compound & space group & case & method & result & lab value \\
\hline
WO$_{3}$ & P4/nmm, no. 129 & - & PET-OMAD-S (machine-learned potential) & V/N 14 A^3/atom & volume = 13.83 Å³/atom (diffraction) \\
Zr$_{2}$HfSe$_{2}$Te$_{4}$ & Cm, no. 8 & 2D form, 2 ML & r2SCAN+D3(BJ) & cleaving energy 0.4 J/m^2 & - \\